DFT results

Within SevenNet-0 (machine-learned potential), ordered Sn₀.₇₅Si₀.₂₅O₂ (space group No. 65) (uniaxial [001] strain of +3%) is found to have a V/N of 11.5 Å³/atom.

Au₈CuAg₃ (space group No. 21) was studied in DFT (PBE), where its V/N equals 20.3 Å³/atom.

PtTiSi (space group No. 62) ((100)-plane biaxial strain: +2.4%) was studied in MACE-MPA-0 (machine-learned potential), where its V/N equals 15.4 Å³/atom.

Within DFT-LDA, CuAg₂Co₅ (space group No. 156) is found to have a V/N of 11.8 Å³/atom.

Within MACE-MPA-0 (machine-learned potential), Mg₂Sr₂Li₂O₅ (space group No. 164) is found to have a V/N of 12.1 Å³/atom.

In experiments on In (I4/mmm), the volume is 26.14 Å³/atom (diffraction). body-centered tetragonal indium was studied in DFT (PBEsol), where its V/N equals 25.5 Å³/atom.

ordered In₀.₅Ga₀.₅S (space group No. 156) was studied in r2SCAN+D3(BJ), where its V/N equals 23.8 Å³/atom.

ordered Mg₀.₅Hg₀.₅Se (space group No. 160) ((101̄0)-plane biaxial strain: +2%) was studied in DFT-LDA, where its V/N equals 27.2 Å³/atom.

Within DFT (PBEsol), ordered Ge₁.₅Si₁.₅N₄ (space group No. 5) ((001)-plane biaxial strain: -0.8%) is found to have a V/N of 10.3 Å³/atom.

Within r2SCAN meta-GGA, Y₃Si₆N₁₁ (space group No. 100) (12 GPa) is found to have a V/N of 11.0 Å³/atom.

Measurements on Ag2Te (P21/c) at ambient pressure find a volume of 22.58 Å³/atom (295 K, diffraction). Within r2SCAN meta-GGA, Ag₂Te (silver(I) telluride) (space group No. 216) (2 GPa) is found to have a V/N of 23.3 Å³/atom.

Co₃Hf₃Ge₂Si (space group No. 174) was studied in DFT (PBEsol), where its V/N equals 14.5 Å³/atom.

ordered Zn₀.₅Hg₀.₅S (space group No. 115) (uniaxial [100] strain of +0.75%) was studied in DFT (PBEsol), where its V/N equals 22.1 Å³/atom.

Within PBE+D3(BJ), WReS₂Se₂ (space group No. 187) (uniaxial [11̄00] strain of -2%) is found to have a V/N of 17.9 Å³/atom.

PdSb2S6 (space group C2/m) was studied in rev-vdW-DF2, where its V/N equals 21.6 Å³/atom.

Pt₃TiSi₄ (space group No. 6) (3 GPa) was studied in PET-OMAD-S (machine-learned potential), where its V/N equals 14.7 Å³/atom.

Within PW91, Ti₂LaKO₆ (space group No. 38) ((001)-plane biaxial strain: +1%) is found to have a V/N of 12.4 Å³/atom.

When Sn2F3I (Cmcm) is measured, the volume is 22.97 Å³/atom (diffraction). Sn₂F₃I (space group No. 63) was studied in DFT-LDA, where its V/N equals 20.8 Å³/atom.

FeReAs (space group No. 189) (7.5 GPa) was studied in MACE-MPA-0 (machine-learned potential), where its V/N equals 13.1 Å³/atom.

Sn₂Ag₃Cu₃ (space group No. 99) (10 GPa) was studied in DFT (PBE), where its V/N equals 15.9 Å³/atom.

Cd₇Pt₃ (space group No. 229) was studied in DFT (PBEsol), where its V/N equals 20.7 Å³/atom.

When Li3Sb (P63/mmc) is measured, the volume is 19.88 Å³/atom (diffraction). hexagonal lithium antimonide was studied in RPBE+D3, where its V/N equals 19.0 Å³/atom.

ordered AlP₀.₃₇₅As₀.₆₂₅ (space group No. 8) (Cm ordering, 46% unlike pairs) was studied in DFT (PBE), where its V/N equals 22.5 Å³/atom.

As measured, Mg2SrSb2 (P-3m1) has a volume of 29.96 Å³/atom (diffraction). Within DFT (PBEsol), Mg₂SrSb₂ (space group No. 164) is found to have a V/N of 29.7 Å³/atom.